Simulation summary

YRh2NiB (P4/mmm) / PET-OMat-S (machine-learned potential) (remark: without LO-TO splitting) / highest phonon wavenumber at q = 0 (without LO–TO splitting): 526 1/cm
ZnMoNbTi (P4mm), under uniaxial strain of -3% in the [001] direction / PET-OMat-S (machine-learned potential) (remark: without LO-TO splitting) / highest phonon wavenumber at q = 0 (without LO–TO splitting): 273 1/cm
MoZnN2 (P63mc), +3% biaxial strain parallel to (10-10) / PET-MAD-S 1.6 (machine-learned potential) (remark: without LO-TO splitting) / highest phonon wavenumber at q = 0 (without LO–TO splitting): 775 1/cm
inverse perovskite InSc3N, under uniaxial strain of -2% in the [111] direction / HSE06 (remark: without LO-TO splitting) / highest phonon wavenumber at q = 0 (without LO–TO splitting): 491 1/cm
ordered InP0.6As0.4 (Imm2) / PBEsol (remark: without LO-TO splitting) / highest phonon wavenumber at q = 0 (without LO–TO splitting): 321 1/cm
GeSbSe3 (R-3), -0.5% uniaxial strain along [1-100] / PET-OMat-S+D3(BJ) (machine-learned potential) (remark: without LO-TO splitting) / highest phonon wavenumber at q = 0 (without LO–TO splitting): 305 1/cm
Mg2GeO4 (Fd-3m), -1.5% uniaxial strain along [001] / PBEsol (remark: without LO-TO splitting) / highest phonon wavenumber at q = 0 (without LO–TO splitting): 751 1/cm [lab value: unstrained Mg2GeO4 (Fd-3m): highest zone-centre phonon = 777 cm⁻¹ (powder, Raman)]
Rh3V (Pm-3m), under uniaxial strain of +1.2% in the [001] direction / r2SCAN (remark: without LO-TO splitting) / highest phonon wavenumber at q = 0 (without LO–TO splitting): 231 1/cm
Ga4Al2Sb3As3 (P-4m2) / PBEsol (remark: without LO-TO splitting) / highest phonon wavenumber at q = 0 (without LO–TO splitting): 353 1/cm
BiAu3Te4 (C2/m) / HSE06 (remark: without LO-TO splitting) / highest phonon wavenumber at q = 0 (without LO–TO splitting): 174 1/cm
CrSc2S4 (C2/m) / PET-OMat-S (machine-learned potential) (remark: without LO-TO splitting) / highest phonon wavenumber at q = 0 (without LO–TO splitting): 309 1/cm
ordered In0.75Al0.25P0.5As0.5 (R3m) / PBEsol (remark: without LO-TO splitting) / highest phonon wavenumber at q = 0 (without LO–TO splitting): 421 1/cm